Simulation summary

DFT-r2SCAN run on Ti2V3C4 (C2/m) finished: volume = 10.3 Å³ per atom
DFT-HSE06 run on Ca3Al2O6 (R-3) finished: volume = 13.7 Å³ per atom; vs experimental value: Ca3Al2O6 (Pm-3m): volume = 13.43 Å³/atom (diffraction)
DFT-r2SCAN run on Sc3MgAg4 (P4/mmm) finished: volume = 19.5 Å³ per atom
DFT-r2SCAN run on MgSiAsP (Cc) finished: volume = 22.1 Å³ per atom
DFT-r2SCAN run on Ca3Au (Pm-3m) finished: volume = 29.7 Å³ per atom; vs experimental value: Ca3Au (Pnma): volume = 33.03 Å³/atom (diffraction)
DFT-HSE06 run on huntite-type holmium aluminum borate finished: volume = 8.9 Å³ per atom; vs experimental value: volume = 9.00 Å³/atom (100 K, diffraction)
r2SCAN+rVV10 run on Sc2TeSe2 (Immm) finished: volume = 26.6 Å³ per atom
r2SCANh run on SrLa2Bi2Mg3O12 (P1) finished: volume = 12.9 Å³ per atom